Computed values

We ran DFT-HSE06 on the (0 1 0) surface of Fr₂Zn₂Te₃ in C2/m (6.7 Å thin film) (remark: doubtful: the cell's symmetry or starting geometry may have kept it from a lower structure) and found that its valence band maximum below the vacuum level is 4.43 eV.
We ran DFT (LDA) on a neutral vacancy on the S sublattice (V_S) (next to 1 Sn and 2 W) in a sheet of SnWMoS₆ (27-atom host supercell) and found that its valence band maximum below the vacuum level is 5.60 eV.
We ran rSCAN on the (1 0 0) surface of KH₂MnPO₅ in Pmn2₁ (11.3 Å thin film) (remark: not the ground state) and found that its valence band maximum below the vacuum level is 4.65 eV.
We ran r²SCAN+rVV10 on the (11-20) surface of CsAcS₂ in R3m (8.8 Å thin film) and found that its valence band maximum below the vacuum level is 4.26 eV.
We ran DFT-HSE06 on the (100) surface of La2ReO5 in I4/m (8.9 Å film) and found that its valence band maximum below the vacuum level is 3.42 eV.
We ran HISS on the (0 0 1) surface of ScAsSe in Pnma (13.6 Å thin film) and found that its valence band maximum below the vacuum level is 5.21 eV.
We ran HSE12+SOC on a 2D form of ordered PtS₀.₅SeTe₀.₅ in P2₁ (1-layer slab) (remark: doubtful) and found that its valence band maximum below the vacuum level is 6.31 eV.
When the (1 0 1) surface of CdTe in P4₂/mnm (11.9 Å thin film) is calculated with DFT-PBEsol, the valence band maximum below the vacuum level is 5.39 eV. In the lab, CdTe (F-43m) shows an ionisation energy of 5.7 eV.
When a sheet of NiS2 in P21/c (4 layers) is calculated with r²SCAN+rVV10, the valence band maximum below the vacuum level is 4.98 eV.
When a 2D form of AcFBrI in R3m (1-layer slab) is calculated with HSEsol (remark: doubtful), the valence band maximum below the vacuum level is 7.38 eV.
When the (11-20) surface of Cd2SnS2Se in P3m1 (7.9 Å film) is calculated with WC, the valence band maximum below the vacuum level is 4.59 eV.
We ran SCAN on a neutral S-on-Ti antisite defect (S_Ti) in a sheet of TiS₃ (32-atom host supercell) (remark: doubtful) and found that its valence band maximum below the vacuum level is 5.26 eV.
When a (110) film of Ca3SnSe4 (about 12 Å thick ({100} on the underlying cubic axes)) is calculated with HISS, the valence band maximum below the vacuum level is 4.31 eV.
When a 2D form of In₂SSe₂ in C2/m (2 ML) is calculated with r²SCAN+rVV10, the valence band maximum below the vacuum level is 6.44 eV.
When the (0 1 0) surface of SrAu₂SiSe₄ in I222 (11.6 Å thin film) is calculated with DFT-HSE06, the valence band maximum below the vacuum level is 5.84 eV.
When the (1 0 0) surface of CsNaHgTe₂ in I-4m2 (11.9 Å thin film) is calculated with MGGAC, the valence band maximum below the vacuum level is 4.64 eV.
When the (010) surface of Ga2Al2NP3 in Cm (3.7 Å film) is calculated with DFT-PBEsol, the valence band maximum below the vacuum level is 5.92 eV.
We ran PBEsol+D3(BJ) on the (1 0 1) surface of CdO in I4/m (10.4 Å thin film) and found that its valence band maximum below the vacuum level is 5.72 eV.
When the (001) surface of Rb2Te5 in C2/m (15.3 Å film) is calculated with DFT-r2SCAN, the valence band maximum below the vacuum level is 3.42 eV.
We ran DFT-PBEsol on the (1 0 0) surface of alpha-NdB₃O₆ (7.9 Å thin film) and found that its valence band maximum below the vacuum level is 5.38 eV.
When the (11-20) surface of InGa3N2As2 in P3m1 (5.4 Å film) is calculated with TM, the valence band maximum below the vacuum level is 5.09 eV.
We ran DFT-r2SCAN on the (10-10) surface of Pb2CdSe3 in P-3m1 (7.3 Å film) and found that its valence band maximum below the vacuum level is 5.07 eV.
When the (1 0 0) surface of GaAl₂AsSb₂ in I-4m2 (10.6 Å thin film) is calculated with PBEsol+D3(BJ), the valence band maximum below the vacuum level is 4.78 eV.
We ran DFT (LDA) on the (11-20) surface of GeS in R3m (11.3 Å film) and found that its valence band maximum below the vacuum level is 5.04 eV. Measurements on GeS (orthorhombic layered, Pnma) find an ionisation energy of 5.74 eV (XPS).
When the (010) surface of Cd3ZnS2Se2 in Amm2 (10.5 Å film) is calculated with DFT (LDA), the valence band maximum below the vacuum level is 5.14 eV.
When the (1 1 1) surface of vacancy-ordered double perovskite K₂TiCl₆ (22.5 Å thin film) is calculated with DFT-HSE06, the valence band maximum below the vacuum level is 7.69 eV.
We ran TM on the (001) surface of RbSbS2 in P-1 (11.5 Å film) and found that its valence band maximum below the vacuum level is 4.60 eV.
When the (0 1 0) surface of HfSn₂GeO₈ in Immm (10.0 Å thin film) is calculated with DFT-PBEsol, the valence band maximum below the vacuum level is 6.96 eV.
We ran DFT-r2SCAN on the (110) surface of CaV2O6 in C2/c (14.0 Å film) and found that its valence band maximum below the vacuum level is 7.09 eV.
When the (1 0 0) surface of ordered Sc₀.₂In₀.₆Al₀.₂N in Imm2 (3.4 Å thin film) is calculated with DFT (LDA), the valence band maximum below the vacuum level is 4.83 eV.
When the (11-20) surface of HoTlS2 in R-3m (4.0 Å film) is calculated with DFT-PBEsol (remark: not the ground state), the valence band maximum below the vacuum level is 5.32 eV.
We ran DFT-r2SCAN on the (11-20) surface of RbLiHgF₆ in P312 (10.8 Å thin film) and found that its valence band maximum below the vacuum level is 8.23 eV.